First-principles data

| Compound | Symmetry | Case | Theory | B$_{0}$ [GPa] | measured |
|---|---|---|---|---|---|
| AuCu3-type In$_{3}$Sc | Pm-3m | - | CHGNet 0.3.0 (machine-learned potential) | 52 | - |
| trigonal CoRh | P-3m1 | - | SevenNet-0 (machine-learned potential) | 216 | - |
| tetragonal AlIn$_{2}$Sb$_{3}$ | I-4m2 | - | MACE-MPA-0 (machine-learned potential) | 44 | - |
| cubic BiNiSc | F-43m | fixed ScNiSb cell | DFT-PBEsol | 134 | - |
| sulvanite-type Cu$_{3}$NbS$_{4}$ | - | - | DFT (r2SCAN) | 43 | - |
| rhombohedral ordered Ta$_{0.5}$Nb$_{0.5}$W$_{2.5}$Mo$_{0.5}$ | R3m | - | SevenNet-l3i5 (machine-learned potential) | 271 | - |
| rocksalt CdTe | - | - | vdW-DF-cx | 59 | bulk modulus 68.7 GPa (6-coordinate, high-pressure phase) |
| rock-salt ScN | Fm-3m | - | BLYP | 184 | bulk modulus 221 GPa (powder, synchrotron XRD in a diamond anvil cell to 53.9 GPa) |
| trigonal Mg$_{3}$Pd$_{2}$ | P-3m1 | - | PET-MAD-S 1.6 (machine-learned potential) | 70 | - |
| orthorhombic O$_{4}$PTa | Cmmm | - | SevenNet-0 (machine-learned potential) | 280 | - |
| In6Te7 | P21/m | - | PET-OMAD-S (machine-learned potential) | 32 | - |
| CsPbClI2 | Pmmm | - | DFT-PBE | 15 | - |